DFT results

monoclinic ordered Cd$_{0.5}$Zn$_{0.5}$Cl$_{2}$ (space group C2/m), atomically thin sheet, 2-layer slab | HSE06@PBE | electron affinity 3.57 eV
(110)-oriented zinc-blende aluminium phosphide surface, thickness t = 11.6 Å | HSE06@PBE | electron affinity 4.26 eV
(010)-oriented orthorhombic ordered Sn$_{0.5}$Si$_{0.5}$O$_{2}$ surface (space group Cmmm), thickness t = 12.9 Å | WC | electron affinity 6.22 eV
Al$_{2}$PBr, atomically thin sheet | rev-vdW-DF2 | electron affinity 4.56 eV
(010)-oriented monoclinic Al$_{3}$Ga$_{2}$As$_{2}$Sb$_{3}$ surface (space group Cm), thickness t = 4.3 Å | PW91 | electron affinity 3.53 eV
orthorhombic sodium manganese chloride (Na$_{2}$MnCl$_{4}$) (space group Pbam), (010) surface plane, thickness t = 6.0 Å | DFT (PBE) | electron affinity 3.30 eV
Ge2BiSb3Te8 (space group Cm), sheet, 1 layer | rev-vdW-DF2 (remark: doubtful) | electron affinity 4.39 eV
(0001)-oriented β-germanium(IV) nitride surface (space group P6$_{3}$/m), thickness t = 7.8 Å | PBE+D3(BJ) | electron affinity 5.21 eV
Sn$_{2}$GeS$_{2}$Se$_{4}$, atomically thin sheet | r2SCAN meta-GGA (remark: doubtful) | electron affinity 5.40 eV
BiSbTe3, neutral Bi-on-Sb antisite in a sheet, 20-atom cell | DFT (PBEsol) | electron affinity 4.37 eV
PbFCl-type bismuthyl bromide, atomically thin sheet, 3-layer slab | optB86b-vdW | electron affinity 5.05 eV
(101)-oriented tetragonal platinum monosulfide surface (space group P4$_{2}$/mmc), thickness t = 12.1 Å | LAK | electron affinity 4.70 eV
Bi4S3Te3 (space group C2/m), sheet, 2 layers | HSE06 hybrid DFT | electron affinity 4.89 eV
(100)-oriented monoclinic ordered K$_{0.8}$Na$_{0.2}$Cl surface (space group C2/m), thickness t = 12.8 Å | HSE06 hybrid DFT | electron affinity 1.07 eV
(110)-oriented orthorhombic LiSi$_{2}$N$_{3}$ surface (space group Cmc2$_{1}$), thickness t = 13.7 Å | PBE+D3 | electron affinity 1.80 eV
Ge2Sb2Te5 (space group Cm), (010) surface, 6.0 Å film | DFT-LDA | electron affinity 4.12 eV
α-germanium monoselenide (space group Pnma), atomically thin sheet, 3-layer slab | HSE06@PBE | electron affinity 3.43 eV; vs observed: GeSe (Pnma): electron affinity = 4.27 eV (ionisation energy less the band gap)
IrSbS (space group Pmn21), (100) surface, 3.8 Å film | DFT (PBE) | electron affinity 4.36 eV
tungsten molybdenum sulfide (WMo$_{2}$S$_{6}$), atomically thin sheet | DFT-LDA | electron affinity 4.30 eV
Ga4AlSb5 (space group Imm2), (100) surface, 6.6 Å film | DFT-LDA | electron affinity 4.75 eV
AlBNSb (space group P3m1), (11-20) surface, 5.1 Å film | DFT (PBEsol) | electron affinity 4.43 eV
CsAg3S2 (space group C2/m), (100) surface, 14.6 Å film | DFT-LDA | electron affinity 3.70 eV
(100)-oriented tetragonal ordered AlP$_{0.8}$As$_{0.2}$ surface (space group I-4), thickness t = 13.2 Å | revPBE | electron affinity 4.48 eV
orthorhombic antimony(III) selenide (space group Pnma), atomically thin sheet, 1L | HSE06 hybrid DFT | electron affinity 4.19 eV; vs observed: Sb2Se3 (Pnma): electron affinity = 4.15 eV